Calculated properties

* tin calcium hafnium oxide (SnCaHf2O6) (space group Amm2), keeping the SnSrHf2O6 lattice: PBE0@PBE calculated minimum direct band gap 5.129 eV
* zinc-blende aluminum nitride, +0.8% strain applied along the [111] axis: GW (G0W0 from PBE) calculated minimum direct band gap 5.491 eV; vs measured: AlN (F-43m): smallest direct gap 5.93 eV (film, spectroscopic ellipsometry)